Cr₂As [P4/nmm], -1% isotropic strain within the (001) plane by DFT-LDA → atomic volume 12 Å3/atom; vs lab value: unstrained Cr2As (P4/nmm): volume = 13.64 Å³/atom (diffraction)
erniggliite (Tl₂As₂SnS₆) by rev-vdW-DF2 → atomic volume 26 Å3/atom; vs lab value: volume = 25.17 Å³/atom (diffraction)
sodium hexafluoroindate [Fm3̄m] by r²SCAN → cell length a 8.404 Å, theoretical density 3.333 g/cm^3, mean nearest-neighbor separation 2.249 Å
lanthanum yttrium oxide [P3m1] by GW (G0W0 from PBE) → calculated energy band gap 5.9 eV
Ba₂BiVO₆ [P4/mmm] by CHGNet 0.3.0 (machine-learned potential) → single-crystal elastic constant C44 35.77 GPa, Voigt-Reuss-Hill Poisson ratio ν_VRH 0.291, polycrystalline longitudinal elastic wave velocity v_l 5.024 km s⁻¹, transverse elastic wave velocity in the polycrystal 2.726 km s⁻¹, θ_D from elastic constants 364.7 K
NbFeSb [F-43m] by SevenNet-l3i5 (machine-learned potential) → G_VRH 63.95 GPa, modulus of elasticity (Hill average) 170.8 GPa, single-crystal elastic constant C11 282.6 GPa, single-crystal elastic constant C12 118.3 GPa, single-crystal elastic constant C44 54.05 GPa, Voigt-Reuss-Hill Poisson ratio ν_VRH 0.336
GaAl₂As₃ [P3m1] by GGA-PBEsol (remark: doubtful) → ε(0) 13
Pb2ZrTiO6 [Pmm2], +1.5% biaxial strain in the (010) plane by PBE0 → calculated energy band gap 4.1 eV
Li₂NiIn [F4̄3m] by r²SCAN (remark: without LO-TO splitting) → maximum zone-center phonon frequency (no LO-TO splitting) 408 cm-1
Hf4SO7 [P1], -2% uniaxial strain along [010] by GGA-PBE (remark: doubtful) → m_e* 1.02 m₀
Hf₃WTi₂N₆ [C2/m], keeping the Hf₃ZrTi₂N₆ lattice by GGA-PBEsol → calculated energy band gap 0.0 eV
BiNbSb₂O₁₀ [Pm] by SevenNet-l3i5 (machine-learned potential) → formation enthalpy -1.3 eV/atom
ordered Sn₁.₅Ge₁.₅N₄ [R3] by PET-OMat-S (machine-learned potential) → bulk modulus B 122 GPa
Sr₅Hg₄Al [P4/mmm] by r²SCAN → average DOS within approximately ±0.2 eV of the Fermi level 0.591 states/eV per atom
3C-silicon carbide, -1.2% uniaxial strain parallel to [001] by GGA-PBEsol → hole effective mass (harmonic mean over directions) 0.548 m₀, strain-induced change in total energy 1.478 meV atom⁻¹, uniaxial stress (+ tensile, − compressive) -3.732 GPa; vs lab value: unstrained SiC (3C, F-43m): hole mass = 0.45 m_e
ordered Si₀.₁₂₅Ge₀.₈₇₅ [Cm], +2% isotropic strain within the (010) plane by DFT-LDA → average DOS within approximately ±0.2 eV of the Fermi level 0.045 states/eV per atom
Ti₄Ru₅Ni [P4/mmm], (110)-plane biaxial strain: -1.5%, cell clamped out of plane by GGA-PBEsol → net magnetization 0.1 Bohr magnetons per atom
HfMoS5 [Pm], at 2.5 GPa by r²SCAN → average DOS within approximately ±0.4 eV of the Fermi level 0.192 states/eV per atom
TiHf₂NbO₈ [Pmmm] by r²SCAN (remark: doubtful) → average DOS within approximately ±0.4 eV of the Fermi level 0.301 states/eV per atom
FeCoPd2 [Fm-3m] by MACE-MPA-0 (machine-learned potential) → single-crystal elastic constant C11 117.5 GPa, single-crystal elastic constant C12 185.4 GPa, single-crystal elastic constant C44 104.2 GPa
Re₂AgZn [P4/mmm] by r²SCAN → theoretical density 15.08 g/cm^3, mean nearest-neighbor separation 2.611 Å, cell length a 2.611 Å, c lattice constant 8.815 Å, mean bond length between the Zn site and its 8 nearest neighbours 2.702 Å
B2 VRu [Pm-3m] by GGA-PBE → atomic volume 14 Å3/atom; vs lab value: volume = 13.50 Å³/atom (diffraction)
RuCu₂Co₂ [I4/mmm] by MACE-MPA-0 (machine-learned potential) → minimum optical phonon frequency ω_min at the Γ point (imaginary modes negative) 96.12 cm-1
TiSnTaSe₆, sheet, keeping the TiSnTaS₆ lattice by DFT-LDA (remark: doubtful) → E_vac − E_F 5.1 eV
Al4N3Cl3, sheet by HSE06@PBE → calculated E_g (direct) 4.626 eV
HfTiV₂O₈ [Cmm2], +2.4% uniaxial strain parallel to [100] by GGA-PBE (remark: doubtful: the average over energy may be far from the value at the Fermi level itself, and can even change the other way) → spin polarization near E_F 94.53 %
BeZnS2 [P3m1] by PBE+D3(BJ) → hole effective mass (harmonic mean over directions) 0.565 m₀
Fe2PdPt [P3m1] by DFT-LDA → net magnetization 1.5 Bohr magnetons per atom
KAgPdBr₄ [Pmmm] by GGA-PBE → minimum optical phonon frequency ω_min at the Γ point (imaginary modes negative) -36.12 cm-1
CsW₂C₆ [Fd3̄m], keeping the CsW₂O₆ lattice by GGA-PBE → average DOS within approximately ±0.4 eV of the Fermi level 0.461 states/eV per atom
C3Si3N8 [P-6] by PET-OMAD-S+D3(BJ) (machine-learned potential) → formation enthalpy -0.3 eV/atom
scandium tantalate [P4̄m2] by GGA-PBEsol → atomic volume 10 Å3/atom